* Ag3In (space group P-3m1), +2.4% biaxial strain in the (0001) plane, other dimensions held: r2SCAN (remark: doubtful) ⟨v_F⟩ 11.83 10⁵ m/s
* MgCdAlGa3O8 (space group R3m): WC calculated smallest valence-to-conduction band gap at the same k-point 2.522 eV
* KNaTiO3 (space group C2/c), +1.5% axial strain in the [010] direction: PBEsol (remark: doubtful) reciprocal of the direction-averaged inverse hole effective mass 2.401 mₑ
* AlBNP (space group P-6m2): mBJ reciprocal of the direction-averaged inverse hole effective mass 0.326 mₑ
* hexagonal FeGe (space group P6/mmm), spins alternating (0001) planes: WC near-Fermi-level density of states (DOS, window half-width ≈ 0.4 eV) 0.769 states/eV per atom, highest spin magnetic moment among all atomic sites 1.378 μB [measured: FeGe (P6/mmm): ordered moment 1.6 μB (single crystal, for Fe, 4.2 K, single-crystal neutron diffraction)]
* ordered Ti0.5Zr0.5O2 (space group R-3m), at p = 10 GPa: LDA reciprocal of the direction-averaged inverse hole effective mass 0.734 mₑ
* TiMo (space group Cmmm), +1% axial strain in the [001] direction: LDA near-Fermi-level density of states (DOS, window half-width ≈ 0.2 eV) 1.130 states/eV per atom, ⟨v_F⟩ 4.728 10⁵ m/s, E(ε) − E(0) 0.613 meV atom⁻¹, longitudinal stress in uniaxial tension (+) or compression (−) 1.507 GPa
* ordered In0.75Ga0.25As (space group P-43m), in the unit cell of In3GaSb4: LDA (remark: doubtful) lowest zone-center optical phonon frequency (negative if imaginary) 60.13 cm-1